Simulation summary

compound & space group & case & functional & remark & electron effective mass m* [m0] & measured \\
\hline
tetragonal TiSi$_{3}$C$_{4}$ & No. 115 & biaxially strained by -2% in the (001) plane & GFN1-xTB (tight binding) & doubtful & 6.11 & - \\
3C-SiC & F-43m & -2% uniaxial strain along [001] & DFT (PBEsol) & doubtful: the result may have an error that comes from the set-up or the analysis & 0.29 & unstrained SiC (zincblende, F-43m): electron mass 0.31 m_e \\
cubic ordered RbI$_{0.25}$Cl$_{0.75}$ & No. 221 & - & DFT (PBE) & - & 0.42 & - \\
tetragonal ordered Ga$_{0.5}$Al$_{0.5}$P & No. 115 & biaxially strained by -1% in the (001) plane & WC & - & 0.44 & - \\
Ca2ZnP2 & I4/mmm & - & TASK & - & 0.47 & - \\
anatase TiO$_{2}$ & - & biaxially strained by +2% in the (001) plane, cell otherwise fixed & DFT (PBE) & - & 0.64 & unstrained TiO2 (anatase, I41/amd): electron mass 1 m_e (single crystal) \\
zinc-blende CdTe & F-43m & - & revPBE+D3(BJ) & - & 0.07 & electron mass 0.096 m_e (298 K, density-of-states) \\
zinc-blende AlAs & No. 216 & - & DFT-LDA & - & 0.41 & electron mass 0.34 m_e (300 K, density-of-states, per valley) \\
Al3P2N & Cmc21 & - & optB88-vdW & doubtful & 0.37 & - \\
BAlP2 & P-4m2 & - & GLLB-SC & - & 0.45 & - \\
B1 MgS & - & - & r2SCAN meta-GGA & - & 0.35 & - \\
2H-SnS2 & P-3m1 & -1% biaxial strain in the (0001) plane & PBE+rVV10L & - & 0.42 & - \\
cubic perovskite cesium cadmium fluoride & Pm$\bar{3}$m, no. 221 & -1% biaxial strain in the (001) plane & DFT (PBEsol) & - & 0.40 & - \\
cubic K$_{3}$BrO & No. 221 & same cell size and shape as K$_{3}$AuO & DFT (PBE) & - & 0.36 & - \\
rutile SnO$_{2}$ & - & - & DFT (PBE) & - & 0.18 & electron mass 0.3 m_e (density-of-states) \\
c-BN & - & uniaxial strain ∥ [110]: -2.4% & WC & - & 0.38 & - \\
tetragonal In$_{2}$AlP$_{2}$As & No. 119 & - & DFT (PBEsol) & - & 0.08 & - \\
tetragonal HfSnC$_{2}$ & No. 115 & - & DFT (PBE) & - & 0.31 & - \\
trigonal ordered Mg$_{0.5}$Zn$_{0.5}$Se & No. 156 & biaxially strained by +2% in the (0001) plane, cell otherwise fixed & DFT (PBEsol) & - & 0.12 & - \\
trigonal AlBN$_{2}$ & No. 156 & - & DFT (PBEsol) & - & 0.49 & - \\
wurtzite BP & No. 186 & - & DFT (PBEsol) & - & 0.34 & BP (zincblende, F-43m): electron mass 0.67 m_e (300 K) \\
c-BAs & - & biaxially strained by +3% in the (001) plane, cell otherwise fixed & GFN1-xTB (tight binding) & - & 0.39 & - \\
rhombohedral NaNCO & No. 160 & - & DFT (PBE) & - & 0.65 & - \\
wurtzite ZnO & P63mc & -2.25% biaxial strain in the (0001) plane, other dimensions held & DFT (PBEsol) & - & 0.14 & unstrained ZnO (P63mc): electron mass 0.3 m_e \\
TiRuAl2 & F-43m & - & r2SCAN meta-GGA & - & 0.44 & - \\
cubic BaPb$_{3}$Se$_{4}$ & No. 221 & - & DFT (PBE) & - & 0.14 & - \\
wurtzite AlN & P63mc & +4.5% biaxial strain in the (0001) plane, other dimensions held & LDA (VWN) & - & 0.27 & - \\
KO3Br & R3m & +1.2% biaxial strain in the (0001) plane & DFT (PBEsol) & - & 0.66 & - \\
tetragonal TiSiC$_{2}$ & No. 115 & biaxially strained by +1% in the (110) plane & DFT (PBEsol) & - & 0.49 & - \\
sphalerite ZnSe & - & - & AM05 & - & 0.10 & electron mass 0.14 m_e (zincblende, 300 K) \\
SiS2 & P3221 & - & PW91 & - & 0.49 & - \\
CaAl2C2 & P-3m1 & - & r2SCAN meta-GGA & - & 0.39 & - \\